Calculated properties

Formula	Symmetry	Case	Method	Volume [Å³ per atom]	experimental value
Cs2AgTaSe4	Fddd	+2% uniaxial strain along [010]	r²SCAN	36.6	-
BeCdSeTe	Pmm2	+1.5% uniaxial strain along [001]	GGA-PBEsol	24.9	-
Mo2WSe6	Cm	at 1 GPa	rVV10	20.9	-
MgHfPd2	Fm-3m	-	SOGGA	16.5	-
RbK2P	Fm-3m	-	r²SCAN	31.9	-
FeV	Pm-3m	-2% biaxial strain in the (001) plane	PET-OMat-S (machine-learned potential)	11.8	unstrained FeV (Pm-3m): volume 12.32 Å³/atom (diffraction)
Ca8SnGeP2	I4/mmm	-	r²SCAN	29.6	-
PbSeS	Pmn21	-	WC	29.3	-
Ca2HgZnSe4	R3m	-	LDA	28.9	-
antiperovskite Sc3InN	Pm-3m	-3.6% uniaxial strain along [110]	r²SCAN	17.3	unstrained Sc3InN (Pm-3m): volume 17.60 Å³/atom (diffraction)
TiPtS2Se2	P-3m1	-	LDA	18.5	-
Li2TlI3	P-4m2	-	vdW-DF3-opt1	32.9	-
K2Ag2SeTe	P-6m2	-	r²SCAN	29.5	-
α-PbO2	-	-1% uniaxial strain along [100]	vdW-DF3-opt2	13.9	unstrained PbO2 (Pbcn): volume 13.49 Å³/atom (diffraction)
WRu2Ag	Cmcm	-	r²SCAN	14.8	-
Eu2Ag2Al	Immm	-	r²SCAN	25.3	-
zinc-blende BN	-	+0.8% biaxial strain in the (110) plane	PET-MAD-S 1.6 (machine-learned potential)	5.9	unstrained BN (F-43m): volume 5.91 Å³/atom (diffraction)
L12 Pt3Ag	Pm-3m	+0.8% uniaxial strain along [001]	r²SCAN	15.6	unstrained Pt3Ag (Pm-3m): volume 14.83 Å³/atom (diffraction)
InGaS3	P6_3/mmc	-	vdW-DF3-opt2	21.4	-
HfTi2Te6	P-31m	-3% biaxial strain in the (0001) plane	r2SCAN+rVV10	27.6	-
CdNi2Si2	I4/mmm	-	GGA-PBEsol	14.2	-
BaHSI	P6_3mc	-	PET-OMAD-S (machine-learned potential)	32.5	-
fcc Ir	-	-0.75% uniaxial strain along [111]	r²SCAN	14.2	unstrained Ir (Fm-3m): volume 14.15 Å³/atom (diffraction)
RuAl7	Cmmm	-	r²SCAN	14.9	-
CdSb2	P-3m1	-	OFR2	27.3	-
Cs2NiF5	P4/mmm	-3.6% uniaxial strain along [001]	r2SCAN+rVV10	20.1	-
LuFeO3	R-3c	-	r²SCAN	11.1	LuFeO3 (Pnma): volume 10.94 Å³/atom (diffraction)
Ti3Ta2NbCu3Ru3	Cmm2	-	HSE06	14.8	-
ZrSiC2	R3m	-	WC	13.3	-
ScSb3Se4Te2	Pm	-	HSE06+D3(BJ)	26.5	-
Ru3ZnGa2	P4/mmm	-	HSE06	13.4	-
moncheite (PtTe2)	-	-	PBEsol+SOC	24.4	volume 24.43 Å³/atom (diffraction)